Calculated properties

* nickel selenide (space group Fm3̄m), (001) in-plane biaxial strain of +0.5%: PBEsol electronic density of states near the Fermi level (within about 0.2 eV) 0.729 states/eV per atom, average Fermi velocity 7.026 10⁵ m/s, elastic strain energy 0.577 meV per atom, avg. in-plane stress (+ = tension) 1.393 GPa
* CuNaH₂S₂ (space group C2): r2SCAN reciprocal of the direction-averaged inverse hole effective mass 1.940 m_0
* Sn₂NiAu (space group P3̄m1): PBE crystallographic density D_x 10.12 g/cm³, mean NN distance 2.667 Å, unit-cell edge length a 4.172 Å, length of lattice vector c 5.368 Å, avg. NN distance at the Au site (8 neighbors) 2.820 Å; vs experiment: a = 4.124, c = 5.292 Å (single crystal, X-ray diffraction)
* GaInAlN3 (space group Imm2): r2SCAN (remark: doubtful) electron effective mass 0.32 m_0
* Bi₂PbTe₄ (space group I4̄m2), 1.5 GPa: MACE-MPA-0 (machine-learned potential) mean atomic volume 35.4 Å^3/atom
* lanthanum niobate (space group P4̄m2): SevenNet-l3i5 (machine-learned potential) mean atomic volume 12.9 Å^3/atom; vs experiment: LaNbO4 (C2/c): volume = 13.85 Å³/atom (diffraction)
* AlGa₆As₃Sb₄ (space group R3m): PBE calculated electronic band gap 0.00 eV
* Cu3Au-type InPt₃: MS2 mean atomic volume 15.8 Å^3/atom; vs experiment: volume = 15.86 Å³/atom (diffraction)
* Zr₄CN₃ (space group Cmmm): PET-OMAD-S (machine-learned potential) mean atomic volume 12.0 Å^3/atom
* Sn₂PbCaO₆ (space group P4mm): PBE (remark: doubtful) reciprocal of the direction-averaged inverse hole effective mass 1.515 m_0
* AlGaIn₂O₆ (space group R3): r2SCAN electron effective mass 0.25 m_0
* AgRu₃ (space group Cmmm): MACE-MPA-0 (machine-learned potential) E_f 0.53 eV per atom
* Sc5GaN6 (space group C2/m): PBEsol (remark: doubtful: the gap is so narrow that the bands may be inverted) electron effective mass 0.26 m_0
* CsCl-type RuSi (space group Pm-3m): PBEsol crystallographic density D_x 8.701 g/cm³, mean NN distance 2.520 Å, unit-cell edge length a 2.910 Å, avg. NN distance at the Si site (8 neighbors) 2.520 Å; vs experiment: density = 8.5 g/cm³ (β, B2), a = 2.9 Å (α, CsCl type)
* wurtzite SiGe (space group P63mc): LDA crystallographic density D_x 3.998 g/cm³, mean NN distance 2.382 Å, unit-cell edge length a 3.881 Å, length of lattice vector c 6.412 Å, closest interatomic contact involving silicon 2.382 Å
* AlGa₃As₄ (space group P4̄m2), (001) in-plane biaxial strain of +2%: PBEsol unit-cell edge length a 4.106 Å, length of lattice vector c 11.14 Å, crystallographic density D_x 4.738 g/cm³, mean NN distance 2.479 Å, smallest first-neighbour distance of gallium 2.481 Å, distance from gallium to the furthest atom in its first coordination sphere 2.485 Å
* aluminum antimonide (space group Cmcm), uniaxial strain ∥ [010]: -1.5%: revPBE electronic density of states near the Fermi level (within about 0.2 eV) 0.399 states/eV per atom, elastic strain energy 0.256 meV per atom, uniaxial stress (tension positive) -0.228 GPa
* MnKP (space group P4/nmm), (001) in-plane biaxial strain of -1.5%: LDA (remark: not the ground state) electronic density of states near the Fermi level (within about 0.2 eV) 0.752 states/eV per atom, spin polarization near the Fermi level -41.52 %, largest atomic spin magnetic moment 1.681 μB; vs experiment: unstrained MnKP (P4/nmm): ordered moment = 3.96 μB (powder, for Mn, 12 K, neutron diffraction)
* NbWTe4, sheet, -1.5% biaxial strain in its plane: r2SCAN workfunction 5.04 eV
* AlIn₃N₄ (space group Cm): TPSS (remark: doubtful: the gap is so narrow that the bands may be inverted) reciprocal of the direction-averaged inverse hole effective mass 0.120 m_0
* cubic perovskite silver tantalate, (001) in-plane biaxial strain of +4.5%: LDA calculated electronic band gap 1.39 eV
* sodium niobate (space group Amm2): PBEsol mean atomic volume 12.4 Å^3/atom; vs experiment: NaNbO3 (Pbcm): volume = 11.89 Å³/atom (diffraction)
* Al₆GaN₇ (space group R3m), (0001) in-plane biaxial strain of -0.5%: PBEsol electron effective mass 0.38 m_0
* In₂Al₂PBi₃ (space group Pmm2), (010) in-plane biaxial strain of +2.4%: PBEsol elastic strain energy 8.601 meV per atom, avg. in-plane stress (+ = tension) 1.822 GPa